## C15 Al<sub>2</sub>La
PBEsol results
average volume per atom: 21.8 Å³ per atom

## AlCuTi<sub>2</sub> in #25, at the lattice parameters of Ru<sub>2</sub>CuAl
PW91 results
density of electronic states g(E) within roughly 0.2 eV on either side of the Fermi level: 1.080 states/eV per atom
average electron speed at the Fermi level: 2.350 10⁵ m/s

## Al<sub>2</sub>BP<sub>3</sub> in #156
PET-OMat-S (machine-learned potential) results
average volume per atom: 17.8 Å³ per atom

## Cu3Au-type Cu<sub>3</sub>Pt
PET-OMAD-S (machine-learned potential) results
G<sub>VRH</sub>: 59.75 GPa
E<sub>VRH</sub>: 161.8 GPa
C<sub>11</sub>: 226.7 GPa
C<sub>12</sub>: 163.6 GPa
C<sub>44</sub>: 91.42 GPa
ν<sub>VRH</sub>: 0.354

## KLi<sub>2</sub>Sb in #225
GW (G0W0@PBE) results
calculated minimum direct energy gap: 2.542 eV

## rock-salt NSc in #225, 3 GPa
PET-OMAD-S (machine-learned potential) results
B<sub>0</sub>: 204 GPa
experiment: NSc (Fm-3m): bulk modulus 221 GPa (powder, synchrotron XRD in a diamond anvil cell to 53.9 GPa)

## zinc-blende OZn
PBE results
conduction-band effective mass: 0.13 mₑ
experiment: OZn (phase not stated): electron mass 0.24 m_e (single crystal, bare mass, above LO phonon frequency, Faraday effect)

## Cu in #225, +1% uniaxial deformation along [111]
PBEsol results
bulk resistivity × MFP, basal plane: 6.532 10⁻¹⁶ Ω m²
ρλ along the c-axis: 6.570 10⁻¹⁶ Ω m²
strain energy: 0.688 meV atom⁻¹
uniaxial stress (tension positive): 2.066 GPa

## Pt<sub>2</sub>Sc in #227
PBEsol results
remark: without LO-TO splitting
highest-frequency Γ mode without LO–TO splitting: 269 cm-1

## ZrTiGe in R3m
PBEsol results
average volume per atom: 19.6 Å³ per atom

## LiPt<sub>5</sub> in #191
r2SCAN results
ΔH<sub>f</sub>: -0.13 eV/atom

## rock-salt MgSe in Fm-3m, at 4.5 GPa
PBEsol results
calculated minimum direct energy gap: 2.925 eV
experiment: MgSe (zincblende, F-43m) at ambient pressure: band gap 4.0 eV

## wurtzite TeZn
GLLB-SC results
conduction-band effective mass: 0.11 mₑ
experiment: TeZn (F-43m): electron mass 0.13 m_e

## F<sub>6</sub>K<sub>2</sub>MgZn in #225
PET-OMAD-S (machine-learned potential) results
B<sub>0</sub>: 74 GPa

## AlNbRh<sub>2</sub> in #123
SCAN results
density of electronic states g(E) within roughly 0.2 eV on either side of the Fermi level: 0.488 states/eV per atom
average electron speed at the Fermi level: 6.184 10⁵ m/s

## GeO<sub>2</sub> in #141
LDA results
calculated minimum direct energy gap: 3.311 eV
experiment: GeO2 (rutile, P42/mnm): optical gap 5.35 eV (direct-allowed transition)

## NbMoN in P3m1
PBEsol results
resistivity ρ at 300 K: 29.1 μΩ cm

## NiAs-type PV
PBE results
density of electronic states g(E) within roughly 0.2 eV on either side of the Fermi level: 0.651 states/eV per atom

## beta-Zr in #229
LDA results
density of electronic states g(E) within roughly 0.4 eV on either side of the Fermi level: 1.734 states/eV per atom

## CuRu<sub>3</sub> in #187
PBEsol results
average volume per atom: 13.0 Å³ per atom

## InPd in #221
PBE results
density of electronic states g(E) within roughly 0.2 eV on either side of the Fermi level: 0.392 states/eV per atom
average electron speed at the Fermi level: 9.521 10⁵ m/s
free-carrier plasma energy averaged over all directions: 7.516 eV
ρ<sub>0λ</sub> averaged over transport directions: 8.951 10⁻¹⁶ Ω m²

## AlInP<sub>2</sub> in #115
PET-OMAD-S (machine-learned potential) results
average lattice thermal conductivity at 300 K: 32.44 W/m-K
κ<sub>L</sub> (⊥ c, 300 K): 36.51 W/m-K
lattice thermal conductivity κ<sub>L</sub> along c at 300 K: 24.30 W/m-K
mean κ<sub>lat</sub> of the monoisotopic crystal at T = 300 K: 32.52 W/m-K

## 4H-Ag, -1.5% equibiaxial strain in (0001)
PBEsol results
bulk resistivity × MFP, basal plane: 8.062 10⁻¹⁶ Ω m²
ρλ along the c-axis: 8.707 10⁻¹⁶ Ω m²
average in-plane stress (tensile positive): -3.876 GPa

## BN in #42, +1.5% equibiaxial strain in (010)
rev-vdW-DF2 results
unit-cell parameter a: 2.551 Å
cell length b: 6.582 Å
c-axis length: 4.412 Å
volumetric mass density: 2.225 g/cm^3
nearest-neighbor distance averaged over all atoms: 1.472 Å
min. B–1NN distance: 1.472 Å
experiment: unstrained BN (cubic, F-43m): density 3.5 g/cm³ (298 K)